MgCu$_{2}$ (space group I4/mmm, No. 139), under uniaxial strain of +1.5% in the [100] direction by PBE+D3(BJ) → atomic volume 13.5 Å^3/atom [observed: unstrained MgCu2 (Fd-3m): volume 14.42 Å³/atom (diffraction)]
ZrAsBr, two-dimensional crystal, uniaxially strained in-plane by -1.2%, normal to a shortest lattice vector by LDA → energy difference ΔE with respect to the unstrained lattice 1.065 meV atom⁻¹, σ$_{2D}$ (uniaxial, tensile positive) -0.667 N/m